[r²SCAN+rVV10] RbSnBr3 (P4/mbm, tetragonal): ΔEf = -1.30 eV per atom
[r²SCAN+rVV10] L12 TiPd3 (Pm-3m, cubic): ΔEf = -0.66 eV per atom; vs lab value: TiPd3 (P63/mmc): formation enthalpy = -260 kJ/mol
[DFT (r2SCAN)] VCr (Pm-3m): ΔEf = 0.03 eV per atom
[DFT (PBE)] LiMgFe4P4 (Cmmm): ΔEf = -0.62 eV per atom
[r²SCAN+rVV10] NiPtO4 (P2/m, monoclinic): ΔEf = -0.74 eV per atom
[DFT (r2SCAN)] Ir3Ga (Pm-3m): ΔEf = -0.05 eV per atom
[DFT (r2SCAN)] ZrOSe (P4/nmm, tetragonal): ΔEf = -2.61 eV per atom
[r²SCAN+rVV10] KCd4P3 (R-3m, rhombohedral): ΔEf = -0.29 eV per atom
[DFT (r2SCAN)] olivine LiScGeO4: ΔEf = -2.69 eV per atom
[DFT (r2SCAN)] Cs2Pd2Pt (P3m1, trigonal): ΔEf = -0.12 eV per atom
[r²SCAN+rVV10] BaSrPdHg (F-43m, cubic): ΔEf = -0.49 eV per atom
[DFT (r2SCAN)] V3Cu11Sb2 (P4mm, tetragonal): ΔEf = 0.02 eV per atom
[optB86b-vdW] PdSn7F32 (P4/mmm, tetragonal): ΔEf = -2.30 eV per atom
[DFT (r2SCAN)] Zn3S2Cl2 (C2, monoclinic): ΔEf = -1.09 eV per atom
[r²SCAN+rVV10] Ra2Ca2Bi2O (Imm2): ΔEf = -1.55 eV per atom
[r²SCAN+rVV10] LuSbO4 (I-4m2, tetragonal): ΔEf = -2.56 eV per atom
[DFT (PBE)] CsTi2SeS3 (R-3m): ΔEf = -1.40 eV per atom
[DFT (r2SCAN)] GdHTe (P-6m2, hexagonal): ΔEf = -1.33 eV per atom
[DFT (r2SCAN)] ZnAl (P4/mmm, tetragonal): ΔEf = 0.03 eV per atom
[r²SCAN+rVV10] LiTl2BO3 (R3, rhombohedral): ΔEf = -1.76 eV per atom
[DFT (r2SCAN)] KBF4 (F-43m, cubic): ΔEf = -3.19 eV per atom; vs lab value: KBF4 (Pnma): formation enthalpy = -1887 kJ/mol (single crystal, 298 K, reaction calorimetry)
[DFT (PBE)] Li4Pt3 (P6/mmm, hexagonal): ΔEf = -0.50 eV per atom
[DFT (r2SCAN)] CuZnP (Pnma, orthorhombic): ΔEf = -0.11 eV per atom
[r²SCAN+D4] gamma-CuI: ΔEf = -0.17 eV per atom; vs lab value: formation enthalpy = -67.8 kJ/mol (marshite, 298 K)
[DFT (r2SCAN)] UO2Cl2 (Pnma, orthorhombic): ΔEf = -2.62 eV per atom; vs lab value: formation enthalpy = -1243.9 kJ/mol (298.15 K)
[DFT (r2SCAN)] GaAsO4 (P21/c, monoclinic): ΔEf = -1.63 eV per atom; vs lab value: GaAsO4 (P3121): formation enthalpy = -240.6 kcal/mol (298 K)
[r²SCAN+D4] LiBiO2 (C2/c, monoclinic): ΔEf = -1.64 eV per atom
[r²SCAN+rVV10] CdTe: ΔEf = -0.52 eV per atom; vs lab value: formation enthalpy = -92 kJ/mol (298 K)
[DFT (r2SCAN)] GeVSe (P4/nmm, tetragonal): ΔEf = -0.40 eV per atom
[HSE06+D3] BN (P63/mmc, hexagonal): ΔEf = -1.34 eV per atom; vs lab value: formation enthalpy = -253.9 kJ/mol (hexagonal, 298 K)
[DFT (PBEsol)] ErFe2B2 (I4/mmm): ΔEf = -0.51 eV per atom
[DFT (r2SCAN)] LiPt3B (P-62m, hexagonal): ΔEf = -0.38 eV per atom